First-principles data

## Zn$_2$SnGeO$_6$ in R3
SevenNet-0 (machine-learned potential) results
lowest optical phonon at the zone centre (negative if imaginary): 99.16 cm⁻¹

## β′-AgZn, -2.25% biaxial strain in the (001) plane, other dimensions held
PET-OMat-S (machine-learned potential) results
energy relative to the unstrained cell: 9.542 meV/atom
mean in-plane stress, positive in tension: -4.485 GPa

## ordered Ge$_{0.25}$Si$_{0.75}$O$_2$ in C2, -2% biaxial strain in the (100) plane
LDA results
lattice constant a: 6.966 Å
lattice constant b: 6.799 Å
lattice constant c: 6.686 Å
density: 2.988 g/cm³
mean distance to the nearest neighbour: 1.623 Å
shortest distance from Si to its first shell of neighbours: 1.609 Å

## ordered PbS$_{0.9}$Se$_{0.1}$ in C2/m, +3% uniaxial strain along [001]
r²SCAN results
lattice constant a: 30.24 Å
lattice constant b: 4.169 Å
lattice constant c: 8.729 Å
density: 7.439 g/cm³
mean distance to the nearest neighbour: 2.973 Å
shortest distance from S to its first shell of neighbours: 2.966 Å

## bismuth sulfide (Bi$_2$S$_3$), nanosheet, -1% biaxial strain in its plane
WC results
ionization potential: 6.61 eV

## Lu$_4$IrAuAg$_2$ in R$\bar{3}$m, -3.6% uniaxial strain along [0001]
revPBE results
volume: 21.3 Å³/atom

## RbInTe$_2$ in I4/mcm
r²SCAN results
density: 5.049 g/cm³
mean distance to the nearest neighbour: 3.060 Å
lattice constant a: 8.963 Å
lattice constant c: 7.459 Å
mean distance from the Rb site to its 10 nearest neighbours: 3.801 Å

## ReB4 in Immm, +2.25% biaxial strain in the (010) plane
MACE-MPA-0 (machine-learned potential) results
energy relative to the unstrained cell: 16.10 meV/atom
mean in-plane stress, positive in tension: 13.40 GPa

## Lu2ScInN4 in I-4m2, -2.25% biaxial strain in the (110) plane
PBEsol results
lattice constant a: 4.628 Å
lattice constant c: 9.058 Å
density: 9.691 g/cm³
mean distance to the nearest neighbour: 2.243 Å
shortest distance from Sc to its first shell of neighbours: 2.208 Å
longest distance from Sc to its first shell of neighbours: 2.314 Å

## AgIn$_4$ in C2/m
PBEsol results
volume: 23.3 Å³/atom

## Sr$_2$Pd$_2$Zn in C2/c
PBEsol results
formation energy: -0.57 eV/atom

## PbSi$_5$N$_8$ in R$\bar{3}$m
SevenNet-l3i5+D3(BJ) (machine-learned potential) results
bulk modulus: 233 GPa

## SrRh$_2$P$_2$ in I4/mmm
MS2 results
computed band gap: 0.00 eV

## Ge4C in I-4m2
PET-MAD-S 1.6 (machine-learned potential) results
bulk modulus: 98 GPa

## ordered Sc$_{0.8}$In$_{0.2}$N in R$\bar{3}$m, -0.8% biaxial strain in the (0001) plane
PW91 results
computed smallest direct gap: 1.355 eV

## ordered Hf$_{0.5}$Zr$_{0.5}$N in R$\bar{3}$m, -1.5% biaxial strain in the (0001) plane
PBEsol results
strain normal to the (0001) plane: 1.317 %

## YbZn$_2$Sb$_2$ in P$\bar{3}$m1
PBEsol results
formation energy: -0.45 eV/atom

## WMoSe4, sheet, +2.25% uniaxial strain in its plane, at right angles to a shortest lattice vector, other dimensions held
Stillinger-Weber (force field) results
remark: without LO-TO splitting
highest zone-center phonon: 392 cm-1

## GaBAsSb in P3m1
PBE results
elastic constant C44: -13.20 GPa

## AlInB2Sb4 in P-4m2, +1% biaxial strain in the (110) plane
PBE results
volume: 25.5 Å³/atom

## Fe$_6$CoNi in P4/mmm
PBE results
density: 8.117 g/cm³
mean distance to the nearest neighbour: 2.464 Å
lattice constant a: 4.039 Å
lattice constant c: 5.678 Å
mean distance from the Co site to its 14 nearest neighbours: 2.627 Å

## Sr$_2$TiSnO$_6$ in I4/m, +1% biaxial strain in the (001) plane
rigid-ion Morse (force field) results
remark: doubtful
volume: 12.9 Å³/atom

## rutile titanium dioxide in P4$_2$/mnm
PW91 results
remark: doubtful
electron effective mass: 0.87 m_e
observed: TiO2 (anatase, I41/amd): electron mass = 1 m_e (single crystal)

## In3AlN4 in Pm, +1.5% biaxial strain in the (100) plane, other dimensions held
PBE+D3 results
hole mass (harmonic mean over directions): 0.187 m_e

## NaAsSe$_2$ in R$\bar{3}$m
PBEsol results
computed band gap: 0.69 eV
observed: NaAsSe2 (gamma, monoclinic Pc): band gap = 1.87 eV (powder, 300 K, diffuse reflectance)

## strontium dialuminate (SrAl$_4$O$_7$) in C2/c, -3.6% uniaxial strain along [100]
CHGNet 0.3.0 (machine-learned potential) results
volume: 13.3 Å³/atom
observed: unstrained SrAl4O7 (C2/c): volume = 13.03 Å³/atom (diffraction)

## TaW in Cmmm
CHGNet 0.3.0 (machine-learned potential) results
volume: 17.1 Å³/atom

## W$_2$MoReTe$_8$ in Pm, at 2 GPa
PBE+D3(BJ) results
lattice constant a: 6.264 Å
lattice constant b: 3.434 Å
lattice constant c: 13.22 Å
density: 9.797 g/cm³
mean distance to the nearest neighbour: 2.710 Å
shortest distance from Re to its first shell of neighbours: 2.668 Å

## AgCu$_2$Pb in F$\bar{4}$3m
PBE results
formation energy: 0.28 eV/atom

## ordered PtGe$_{0.25}$Si$_{0.75}$ in Pm, -0.5% biaxial strain in the (001) plane
PET-OMAD-S (machine-learned potential) results
volume: 15.1 Å³/atom

## Hg2O in Pn-3m, at 2 GPa
rev-vdW-DF2 results
remark: doubtful
density of states within about 0.2 eV of the Fermi level: 0.233 states/eV per atom

## trigonal magnesium antimonide
r²SCANh results
computed smallest direct gap: 2.194 eV